Simulation summary

Formula  Space group  System  Theory  Remark  Highest-frequency Γ mode without LO–TO splitting [cm-1]  lab value
GaAl2Sb3  P3m1, #156  [0001] axis strained by +2.4%, remaining dimensions unchanged  DFT-PBE  without LO-TO splitting  301  -
MgHgZnO3  P3m1  -  SevenNet-l3i5 (machine-learned potential)  without LO-TO splitting  487  -
Co3In2  P-3m1, #164  -  SevenNet-0 (machine-learned potential)  not the ground state; without LO-TO splitting  209  -
Sc2Ga2As3N  I4/mmm, #139  -  MACE-MPA-0 (machine-learned potential)  without LO-TO splitting  503  -
La4CdOS6  P63mc  -  DFT-r2SCAN  without LO-TO splitting  375  -
AlHfN2F  P-6m2, #187  -  PET-MAD-S 1.6 (machine-learned potential)  without LO-TO splitting  871  -
LuScGaAlO6  Cm, #8  -  MACE-MPA-0 (machine-learned potential)  without LO-TO splitting  724  -
HfRuSe4  P4/mmm, #123  -  SevenNet-0 (machine-learned potential)  without LO-TO splitting  204  -
Nb3VC2  P3m1, #156  [1-100]–[11-20] shear strain: +3%  MACE-MPA-0 (machine-learned potential)  without LO-TO splitting  574  -
Sn3ZnO4  Pmm2, #25  -1.5% (001) biaxial strain  PBE+D3(BJ)  without LO-TO splitting  562  -
ordered Hf0.5Ti0.5S2  P2/m, #10  [010]–[001] shear strain: +2.25%  PBE+D3(BJ)  without LO-TO splitting  348  -
TiHfSi  P63/mmc, #194  -  DFT-PBEsol  without LO-TO splitting  350  -
LaTiO2S  P4/mmm, #123  -  DFT-PBE  without LO-TO splitting  433  -
Ge5STe4  I4/mmm  -  PET-OMAD-S (machine-learned potential)  without LO-TO splitting  182  -
ordered Ge0.2Si0.8C  P3m1, #156  -  PET-MAD-S 1.6 (machine-learned potential)  without LO-TO splitting  907  -
ordered Ba0.5Sr0.5In2P2  P-3m1, #164  -  PET-OMat-S (machine-learned potential)  without LO-TO splitting  272  -
ordered W0.5Mo0.5O3  P4mm, #99  +0.75% (001) biaxial strain  DFT-PBE  without LO-TO splitting  960  -
ordered In0.5Ga0.5P  P3m1, #156  [1-100]–[11-20] shear strain: +3.6%  PET-OMat-S (machine-learned potential)  without LO-TO splitting  339  unstrained In0.5Ga0.5P (alloy, F-43m): highest zone-centre phonon 372 cm⁻¹ (infrared transmission)
ordered Ba2Mo0.5W0.5CrO6  I4/mmm, #139  -  MACE-MPA-0 (machine-learned potential)  not the ground state; without LO-TO splitting  810  -
BaFe2TiO6  P4/mmm  -  MACE-MPA-0 (machine-learned potential)  without LO-TO splitting  656  -
Pb2SeTe  R-3m  at 1 GPa  DFT-PBEsol  without LO-TO splitting  126  -
LiBr  P63mc  on the lattice of LiCl  PET-MAD-S 1.6 (machine-learned potential)  without LO-TO splitting  430  LiBr (Fm-3m): highest zone-centre phonon 170 cm⁻¹ (film, far-infrared transmission)
ordered Sr0.5Ca0.5F2  R-3m, #166  -  DFT-PBEsol  without LO-TO splitting  324  -
rock-salt InN  Fm-3m, #225  -  DFT (LDA)  without LO-TO splitting  286  InN (F-43m): highest zone-centre phonon 457 cm⁻¹ (film, Raman scattering)
BaTe2  I4/mcm, #140  +2% (001) biaxial strain  DFT-PBE  without LO-TO splitting  165  -
HfZrP2I2  -  sheet  PET-OMat-S (machine-learned potential)  without LO-TO splitting  310  -
zinc-blende BAs  -  [110]–[001] shear strain: +2.25%  DFT-PBEsol  without LO-TO splitting  702  unstrained BAs (zinc blende, F-43m): highest zone-centre phonon 698 cm⁻¹ (single crystal, 294 K, Raman spectroscopy)
Mg3Hg3Zn2Se8  Cmm2  -  PET-OMat-S (machine-learned potential)  without LO-TO splitting  294  -
rutile GeO2  P42/mnm, #136  P = 10 GPa  DFT-PBEsol  without LO-TO splitting  869  GeO2 (rutile-type, P42/mnm) at ambient pressure: highest zone-centre phonon 873 cm⁻¹ (300 K, micro-Raman spectroscopy)
SiSSe  P3m1  +2.25% shear strain between [1-100] and [0001]  r2SCAN+D3(BJ)-ATM  without LO-TO splitting  524  -
SnO2  P6222  -  PET-OMat-S (machine-learned potential)  without LO-TO splitting  860  SnO2 (rutile, P42/mnm): highest zone-centre phonon 779.2 cm⁻¹ (powder, Raman)
LaPb2  P6/mmm, #191  -  DFT-PBE  without LO-TO splitting  83  -